First-principles data

C9H3Cl2NO2S (C2/c)
functional: r²SCAN+D3(BJ)
remark: doubtful
hole eff. mass (directional harmonic avg.): 5.565 mₑ

hexagonal tungsten disulfide (#187)
functional: rev-vdW-DF2
hole eff. mass (directional harmonic avg.): 0.759 mₑ
experiment: WS2 (single layer, P63/mmc): hole mass 0.4 m_e (monolayer, film, 110 K, ARPES)

Ag2MgCl2Br2 (Cmmm)
functional: LDA
remark: doubtful
hole eff. mass (directional harmonic avg.): 0.494 mₑ

trigonal Sr3Ga3Ge2TaO14 (#150), +2% (0001) biaxial strain
functional: TM
remark: doubtful
hole eff. mass (directional harmonic avg.): 3.099 mₑ

rhombohedral In5GaAlN7 (#160)
functional: PBEsol
hole eff. mass (directional harmonic avg.): 0.646 mₑ

rhombohedral Na5AuAs2 (#166)
functional: PBEsol
hole eff. mass (directional harmonic avg.): 0.416 mₑ
VRH shear modulus G: 10.73 GPa
VRH Young's modulus: 28.64 GPa
elastic tensor component C11: 49.70 GPa
elastic tensor component C12: 26.69 GPa

orthorhombic C2Br3N (#36), under 3 GPa
functional: r2SCAN
hole eff. mass (directional harmonic avg.): 1.252 mₑ

monoclinic C24H28N2O4 (#15)
functional: vdW-DF-cx
remark: doubtful
hole eff. mass (directional harmonic avg.): 4.087 mₑ

hexagonal RbKLiSb (#187)
functional: revTPSS
hole eff. mass (directional harmonic avg.): 0.664 mₑ

alpha-cristobalite GeO2 (P41212), +1.6% biaxial strain in the (100) plane
functional: r2SCAN
hole eff. mass (directional harmonic avg.): 2.783 mₑ
strain energy E_s: 0.667 meV per atom
mean in-plane stress (negative in compression): 0.762 GPa

Ga6AlPSb6 (Imm2), -2% biaxial strain in the (001) plane
functional: r2SCAN
hole eff. mass (directional harmonic avg.): 0.181 mₑ
strain energy E_s: 7.026 meV per atom
mean in-plane stress (negative in compression): -2.109 GPa

rhombohedral perovskite potassium niobate, -3% (11-20) biaxial strain
functional: PBEsol
hole eff. mass (directional harmonic avg.): 1.473 mₑ
strain energy E_s: 21.17 meV per atom
mean in-plane stress (negative in compression): -9.880 GPa

C2F6Hg2O6S2 (P-1), at 3 GPa
functional: r²SCAN+D3(BJ)
remark: doubtful
hole eff. mass (directional harmonic avg.): 5.828 mₑ

Na2TlSbO4 (I-42m)
functional: r2SCAN
hole eff. mass (directional harmonic avg.): 1.774 mₑ

C4H6N2S2Pb (Pmmn)
functional: r²SCAN+rVV10+SOC
hole eff. mass (directional harmonic avg.): 1.205 mₑ

monoclinic Hf3S5Se (#8)
functional: r²SCAN+D3(BJ)
hole eff. mass (directional harmonic avg.): 0.473 mₑ